First-principles data

PBEsol predicts that Ag6ZnSn (Pmm2, #25) (+1.2% biaxial strain in the (100) plane) has a volume of 17.3 Å³/atom.
Experiment gives TaS2 (Fmm2) at ambient pressure a volume of 35.06 Å³/atom (diffraction). LDA predicts that 3R-TaS2 (at 2 GPa) has a volume of 17.5 Å³/atom.
PBEsol predicts that Hf4VTa5Si6 (P3) has a volume of 16.3 Å³/atom.
revPBE+D3(BJ) gives LaAgZn (P-6m2, #187) (+1% uniaxial strain along [11-20]) a volume of 22.2 Å³/atom.
Experiment gives TiSi2 (Fddd) at ambient pressure a volume of 14.14 Å³/atom (diffraction). PET-MAD-S 1.6 (machine-learned potential) predicts that C54 TiSi2 (at 3 GPa) has a volume of 13.6 Å³/atom.
Measurements on SnCu (P63/mmc) find a volume of 19.33 Å³/atom (diffraction). MACE-MPA-0 (machine-learned potential) gives NiAs-type SnCu a volume of 19.4 Å³/atom.
PBEsol gives HfZr2TiSe8 (R3m, #160) (at 6 GPa) a volume of 19.4 Å³/atom.
CHGNet 0.3.0 (machine-learned potential) predicts that B2 LiAu has a volume of 15.4 Å³/atom.
AM05 gives TaNb3C2N2 (C2/m, #12) a volume of 10.8 Å³/atom.
SevenNet-l3i5 (machine-learned potential) predicts that GeTi2SnO6 (Fm-3m, #225) has a volume of 12.0 Å³/atom.
In experiments on AuAgCd2 (Fm-3m), the volume is 18.35 Å³/atom (diffraction). r2SCAN+D3(BJ) gives AuAgCd2 (Fm-3m, #225) a volume of 18.3 Å³/atom.
GFN1-xTB (tight binding) predicts that WMoS2Se2 (P-6m2, #187) (+1% biaxial strain in the (0001) plane) (remark: doubtful: it relaxed to a cell whose proportions differ from the given one's by over 8%) has a volume of 18.5 Å³/atom.
PBE+U gives Co2NiP2O8 (P21/c, #14) a volume of 11.3 Å³/atom.
rev-vdW-DF2 gives VPtS4 (P2/m, #10) a volume of 18.1 Å³/atom.
PET-MAD-S 1.6 (machine-learned potential) predicts that YInGa4Al2N8 (Pm, #6) has a volume of 12.4 Å³/atom.
When NbO2 (I41/a) is measured, the volume is 11.72 Å³/atom (diffraction). MACE-MPA-0 (machine-learned potential) gives NbO2 (I41/amd, #141) a volume of 12.8 Å³/atom.
SevenNet-0 (machine-learned potential) gives W4N3 (I4/mmm, #139) a volume of 11.3 Å³/atom.
rev-vdW-DF2 gives PbReS2Se2 (P3m1, #156) (at 3 GPa) a volume of 21.0 Å³/atom.
Measurements on unstrained BaTiO3 (Pm-3m) find a volume of 12.87 Å³/atom (diffraction). rigid-ion Morse (force field) predicts that cubic BaTiO3 (Pm-3m, #221) (+1% uniaxial strain along [111]) has a volume of 12.9 Å³/atom.
PBE predicts that Ni5Au2 (C2/m, #12) (-3% biaxial strain in the (001) plane) has a volume of 12.7 Å³/atom.
Experiment gives HfSiO4 (I41/amd) a volume of 10.73 Å³/atom (diffraction). MACE-MPA-0+D3(BJ) (machine-learned potential) gives HfSiO4 (F-43m) a volume of 23.3 Å³/atom.
PBE predicts that Pb2ZrTiO6 (P4/mmm, #123) (at 12 GPa) has a volume of 12.8 Å³/atom.
Experimentally, NiSi (Pnma) has a volume of 12.09 Å³/atom (diffraction). PBE gives NiSi (Fm-3m, #225) a volume of 13.3 Å³/atom.
PET-OMat-S (machine-learned potential) gives NaP2BiSe6 (P21, #4) a volume of 26.9 Å³/atom.